First-principles data

Task: estimate the r²SCAN result for TcCu2Br6 (R-3).
Answer: net spin moment 0.00 μ_B/atom

Q: What does r2SCAN, from the optical spectrum give for AlFe3Tb2 (R-3m)?
A: The conduction-electron plasma energy is 1.87 eV.

When AlGa2N3 (alloy, P63mc) is measured, the band gap is 4.09 eV (film, photoluminescence peak).
Q: What does HSE06 give for AlGa2N3 (Imm2)?
A: The computed E_g (direct) is 3.77 eV.

Q: What does r²SCAN give for Mn2ZnTe4 (Fd-3m)?
A: The cell volume per atom is 27.4 Å³ per atom.